compound	space group	functional	calculated band gap E<sub>g</sub> [eV]	experiment
MgZn3S4	P-43m	DD-r²SCANH with spin-orbit coupling	4.24	Zn0.75Mg0.25S (alloy, P63mc): band gap = 3.95 eV (film, 300 K, optical transmission)